When Zr6GaN [R-3] is calculated with HSE06, the density of states within about 0.2 eV of the Fermi level is 0.587 states/eV per atom.
When monoclinic Li2PbSnS2Se2 [P2] (+0.75% isotropic strain within the (001) plane) is calculated with HSE06, the volume is 24 Å³ per atom.
When RbYIn2I6 [R3] is calculated with evGW0@r2SCAN, the computed band gap is 4.5 eV.
When ScPd2Ga [Cmcm] is calculated with MACE-MPA-0 (machine-learned potential), the shear modulus (Hill average) is 41.26 GPa, the Young's modulus (Hill average) is 109.4 GPa, the Poisson's ratio (Hill average) is 0.325, the longitudinal speed of sound in a polycrystal is 4.448 km/s, the transverse speed of sound in a polycrystal is 2.264 km/s and the elastic Debye temperature is 294.4 K.
When tetragonal Ca4Bi2O [I4/mmm] (uniaxial strain ∥ [100]: +0.5%) is calculated with HSE06, the lattice constant c is 16.53 Å, the density is 5.282 g/cm³, the mean distance to the nearest neighbour is 2.716 Å, the shortest distance from Ca to its first shell of neighbours is 2.370 Å, the longest distance from Ca to its first shell of neighbours is 2.699 Å and the mean transverse strain is -0.107 %. Experiment gives unstrained Ca4Bi2O (I4/mmm) c = 16.505 Å.
When tetragonal Ti7Sb [I4/mmm] is calculated with PBEsol, the density of states within about 0.2 eV of the Fermi level is 1.350 states/eV per atom.
We ran rVV10 on C4H12Al2B12Cl12 [P21/c] (at 1 GPa) and found that its volume is 14 Å³ per atom. Experiment gives C4H12Al2B12Cl12 (P21/c) at ambient pressure a volume of 15.47 Å³/atom (100 K, diffraction).
We ran r2SCAN+rVV10 on rhombohedral CdBe3Se2Te2 [R3m] (remark: doubtful: it includes the strain energy of another functional's geometry) and found that its formation energy is -0.6 eV per atom.